First-principles data

Formula; Symmetry; System; Method; Remark; Result; experiment
In₅PS₄Cl₂; Amm2, no. 38; -; LAK; -; calculated band-gap energy 1.67 eV; -
Co4Pd3Ni; Amm2; -2% biaxial strain in the (001) plane; PBEsol; -; atomic volume 11.9 Å³ per atom; -
SnGeO2; P4/nmm; -1.5% biaxial strain in the (001) plane; HSE06@PBE; -; calculated direct gap E_g,dir 2.680 eV; -
2H-CuGaO2; P63/mmc; -; PBE; -; calculated direct gap E_g,dir 1.471 eV; CuGaO2 (Pna21): band gap 1.47 eV (powder, diffuse reflectance absorption edge)
Nd₂NiGa₁₂; P4/nbm, no. 125; -; PBE; -; atomic volume 19.1 Å³ per atom; -
Sc2In2Al3N7; Cm; -; PW91; doubtful; electron effective mass m* 0.62 m_0; -
DyRh₃C; Pm3̄m, no. 221; -; PBEsol; -; calculated band-gap energy 0.00 eV; -
Nb₄C₂PS; P6̄m2, no. 187; -2.4% biaxial strain parallel to (0001); PBE; -; "electronic density of states near the Fermi level (within about 0.2 eV) 0.418 states/eV per atom; total energy per atom referenced to zero strain 14.43 meV/atom; mean in-plane stress σ_∥ (positive = tensile) -7.038 GPa"; -
Hf₂TiNbN₄; Pmmm, no. 47; -; LAK; -; electronic density of states near the Fermi level (within about 0.2 eV) 0.379 states/eV per atom; -
ordered RuGe₀.₅Si₀.₅; P4/mmm, no. 123; +2% biaxial (110) strain at constant perpendicular cell length; PBEsol; -; "electronic density of states near the Fermi level (within about 0.2 eV) 0.184 states/eV per atom; total energy per atom referenced to zero strain 17.08 meV/atom; mean in-plane stress σ_∥ (positive = tensile) 10.14 GPa"; -
ZrSi₃O₈; P4̄m2, no. 115; +1.5% biaxial strain parallel to (001); rigid-ion Morse (force field); -; atomic volume 20.6 Å³ per atom; -
CoNiCu; Imm2; -1.5% biaxial strain in the (100) plane; PBEsol; -; "unit-cell parameter a 2.489 Å; lattice parameter b 3.467 Å; lattice constant c 7.301 Å; D_calc 9.550 g/cm^3; mean nearest-neighbour distance 2.418 Å; shortest Cu–neighbor distance in the first coordination shell 2.417 Å"; -
GaY2N3; P3m1; -; PBE; doubtful: it includes the strain energy of another functional's geometry; formation energy -1.03 eV atom⁻¹; -
CoNiGe₂; Pmn2₁, no. 31; +4.5% [001]/[010] shear strain; PET-OMAD-S (machine-learned potential); -; "total energy per atom referenced to zero strain 8.627 meV/atom; shear stress τ 4.806 GPa"; -
Nb₅S₈; -; 2D sheet, +3.2% equibiaxial in-plane strain; PBE; -; "mean nearest-neighbour distance 2.498 Å; out-of-plane distance between the outermost atoms 9.404 Å; shortest Nb–neighbor distance in the first coordination shell 2.475 Å; first-shell Nb bond distance (max.) 2.557 Å"; -
Ga2TeS; P4/mmm; at 1 GPa; SCAN; -; "electronic density of states near the Fermi level (within about 0.2 eV) 0.295 states/eV per atom; average Fermi velocity 9.964 10⁵ m/s"; -
wurtzite ZnSe; -; +1% biaxial strain parallel to (0001); PBEsol; -; frequency of the lowest Γ-point optical mode (negative values denote imaginary frequencies) 52.42 cm⁻¹; -
Na₃PS₄; P4̄2₁c, no. 114; at a pressure of 6 GPa; LDA; doubtful; frequency of the lowest Γ-point optical mode (negative values denote imaginary frequencies) 46.48 cm⁻¹; -
RuNiCuAl; P4mm, no. 99; -1% [001] uniaxial strain; PBEsol; doubtful; mean lateral strain ε_lat 0.416 %; -
SrCaPbTiO₆; I4̄, no. 82; -0.75% biaxial strain parallel to (001); PBEsol; -; "unit-cell parameter a 5.548 Å; lattice constant c 8.209 Å; D_calc 6.294 g/cm^3; mean nearest-neighbour distance 2.075 Å; shortest Ti–neighbor distance in the first coordination shell 1.942 Å; first-shell Ti bond distance (max.) 1.956 Å"; -
ordered Si₀.₅Ge₀.₅; P3̄m1, no. 164; +2.4% biaxial strain parallel to (112̄0); Tersoff (force field); without LO-TO splitting; highest phonon wavenumber at q = 0 (without LO–TO splitting) 491 cm⁻¹; Si0.5Ge0.5 (diamond-type random alloy, Fd-3m): highest zone-centre phonon 490 cm⁻¹ (film, 300 K, Raman scattering)
Ga₂S₂Te; I4₁md, no. 109; -; PBEsol; -; electron effective mass m* 0.38 m_0; -
SiMoN2; R-3m; -; MACE-MPA-0 (machine-learned potential); -; incompressibility 305 GPa; -
HfGeSi4N8; R3m; -; GFN1-xTB (tight binding); -; atomic volume 9.7 Å³ per atom; -
Ti₂TaMoSe₈; Pmm2, no. 25; -; rev-vdW-DF2; -; first-shell Se bond distance (max.) 2.601 Å; -
Ge₅C; P6̄2m, no. 189; -1% biaxial strain parallel to (0001); LDA; -; electronic density of states near the Fermi level (within about 0.4 eV) 0.061 states/eV per atom; -
LaYP₂; P4/mmm, no. 123; -; r2SCAN; doubtful; formation energy -1.81 eV atom⁻¹; -
AlBN₂; R3m, no. 160; -; LDA; -; calculated direct gap E_g,dir 3.943 eV; -
Mn₃WO₆; R3, no. 146; -; PBE; -; largest on-site spin moment 4.268 μB; ordered moment 4.4 μB (Ni3TeO6-type, for Mn, 5 K, neutron powder diffraction)
BiGe₂InTe₅; P3m1, no. 156; -; LAK; doubtful: it includes the strain energy of another functional's geometry; formation energy -0.07 eV atom⁻¹; -
Cd4GeSiO8; P3m1; -; mBJ; -; electron effective mass m* 0.39 m_0; -
orthorhombic ZnSiN2; Pna21; +1% biaxial strain in the (001) plane; r2SCAN; -; "first-shell Si bond distance (max.) 1.760 Å; relative change in the (001) interplanar spacing -0.441 %"; -